DFT results

PBEsol predicts that MgVAsO6 (space group Cm) has a V–neighbour distance averaged over the 5 closest atoms of 1.822 angstrom and an As–neighbour distance averaged over the 5 closest atoms of 1.796 angstrom. LDA gives a substitutional Bi impurity at the Sn site (Bi_Sn) in antifluorite Mg2Sn (space group Fm-3m) (substitution level 1/8) a DOS within ~0.4 eV of EF of 0.139 states/eV per atom. PBEsol gives a neutral C interstitial (C_i) in MgAg (space group R-3m) (32 atoms/cell) a largest atomic shift in the host crystal of 0.151 angstrom. PBE gives a neutral Cr vacancy (V_Cr) in cubic perovskite SrCrO3 (space group Pm-3m) (40 atoms/cell) a mean outward relaxation of the nearest neighbours around the defect of 0.229 angstrom and a largest atomic shift in the host crystal of 0.314 angstrom. SevenNet-0 (machine-learned potential) gives a neutral Zn vacancy (V_Zn) in ordered ZnS0.5Se0.5 (space group P-4m2) (supercell size: 32 atoms, reference: pure elements) an E_form of 2.57 eV. PBEsol predicts that NbWAl6 (space group P4/mmm) has a DOS within ~0.4 eV of EF of 0.436 states/eV per atom, a modulus of rigidity (Hill average) of 90.74 GPa, a Hill Young's modulus EH of 224.7 GPa, an elastic constant C11 of 216.5 GPa, an elastic constant C12 of 142.0 GPa and an elastic constant C13 of 70.72 GPa. BLYP predicts that a (100)-oriented LiSc surface (space group P4/nmm) (6.4 Å thick film) has a vacuum work function of 1.96 eV. PBE predicts that a substitutional O impurity at the N site (O_N) (site 1 of 4) in ordered Ga0.5Al2.5N2As (space group P3m1) (substitution level 1/16) has a unit-cell parameter a of 3.411 angstrom, a lattice parameter c of 17.21 angstrom, a ⟨dNN⟩ (dopant site, 4-fold coordination) of 2.069 angstrom and a per-atom volume change ΔV/V0 of 0.581 %. PBEsol gives a neutral In vacancy (V_In) in InGaSbBi (space group R3m) (28 atoms/cell) a mean outward relaxation of the nearest neighbours around the defect of -0.531 angstrom and a largest atomic shift in the host crystal of 0.606 angstrom. HSE03 gives Ti2CO6 (space group C222) a computed Eg of 4.37 eV. MS2 gives HfZrSiO6 (space group P1) (remark: doubtful) a reciprocal of the direction-averaged inverse hole effective mass of 3.772 m_e. PBE gives the (100) surface of rutile VO2 (space group P42/mnm) (13.7 Å film) a γ_surf of 0.42 J/m^2. PBE gives a neutral native Mo interstitial (Mo_i) in Ba2MnMoO6 (space group I4/mmm) (supercell size: 30 atoms, reference: pure elements) (remark: doubtful) an E_form of 4.56 eV. PBE+D3(BJ) predicts that SnO (space group Pmn21) (under -0.5% of biaxial strain in the (010) plane) has a unit-cell parameter a of 3.334 angstrom, a lattice parameter b of 5.734 angstrom and a lattice parameter c of 3.848 angstrom. PET-OMat-S (machine-learned potential) gives CrAs (space group Pnma) a V/N of 15.2 Å³/atom. Experiment gives CrAs (Pnma) a volume of 15.57 Å³/atom (diffraction). HSE06@PBE gives a (11-20)-oriented LaYO3 surface (space group P3m1) (7.6 Å thick film) a computed Eg of 4.27 eV.